Simulation summary

According to PBEsol, an isolated sheet of Bi2Te2Se (-1% biaxial strain in its plane) (remark: without LO-TO splitting) has a highest zone-center phonon of 163 cm-1.

At the revPBE+D3 level, GaSBr [Pmmn, No. 59] (remark: without LO-TO splitting) shows a highest zone-center phonon of 334 cm-1.

According to PBEsol, B2 RuZr [Pm-3m, No. 221] (remark: without LO-TO splitting) has a highest zone-center phonon of 192 cm-1.

At the LDA level, SrZrN2 [R-3m] (remark: without LO-TO splitting) shows a highest zone-center phonon of 599 cm-1.

At the PET-MAD-S 1.6 (machine-learned potential) level, the cobalt nickel arsenide CoNiAs2 [P-3m1, No. 164] (-1.6% uniaxial strain along [11-20]) (remark: without LO-TO splitting) shows a highest zone-center phonon of 306 cm-1.

According to PET-OMat-S+D3(BJ) (machine-learned potential), the indium telluride InTe [P-6m2, No. 187] (-1.5% biaxial strain in the (0001) plane) (remark: without LO-TO splitting) has a highest zone-center phonon of 205 cm-1.

At the LDA level, ordered CdSe0.5Te0.5 [P3m1, No. 156] (remark: without LO-TO splitting) shows a highest zone-center phonon of 189 cm-1.

According to MACE-MPA-0 (machine-learned potential), the lutetium yttrium indium oxide LuYIn2O6 [Imm2, No. 44] (remark: without LO-TO splitting) has a highest zone-center phonon of 606 cm-1.

According to MACE-MPA-0 (machine-learned potential), TiW2Al intermetallic [Fm-3m, No. 225] (remark: without LO-TO splitting) has a highest zone-center phonon of 330 cm-1.

According to PBEsol+D3(BJ), the zinc oxide ZnO [F-43m, No. 216] (+2% biaxial strain in the (111) plane) (remark: without LO-TO splitting) has a highest zone-center phonon of 420 cm-1. When unstrained ZnO (P63mc) is measured, the highest zone-centre phonon is 551.7 cm⁻¹ (single crystal, 10 K, inelastic neutron scattering).

At the MACE-MPA-0 (machine-learned potential) level, O3-TiNaO2 [R-3m, No. 166] (remark: without LO-TO splitting) shows a highest zone-center phonon of 534 cm-1.

According to SevenNet-0 (machine-learned potential), Ni3SeO6 [R3, No. 146] (remark: not the ground state; without LO-TO splitting) has a highest zone-center phonon of 658 cm-1.

At the PBE+D3(BJ) level, γ-GaSe [R3m] (remark: without LO-TO splitting) shows a highest zone-center phonon of 303 cm-1. Experiment gives it a highest zone-centre phonon of 307.4 cm⁻¹ (γ, single crystal, 298 K, A1 mode, Raman scattering).

At the PET-MAD-S 1.6 (machine-learned potential) level, fluorite-type CoSi2 [Fm-3m] (remark: without LO-TO splitting) shows a highest zone-center phonon of 306 cm-1.

According to PBE, γ-TiAl [P4/mmm] (-1% uniaxial strain along [100]) (remark: without LO-TO splitting) has a highest zone-center phonon of 297 cm-1.

According to rVV10, PdSeS [P21/c, No. 14] (+1% uniaxial strain along [001], other dimensions held) (remark: without LO-TO splitting) has a highest zone-center phonon of 399 cm-1.